How well do first-principles methods describe Zr6FeSn2 (P-62m)?

Lattice constant c
- calculated, DFT-r2SCAN: 3.464 Å
- measured: 3.465 Å (polycrystal, powder X-ray diffraction)

Lattice constant a
- calculated, DFT-r2SCAN: 8.015 Å
- measured: 7.994 Å (polycrystal, powder X-ray diffraction)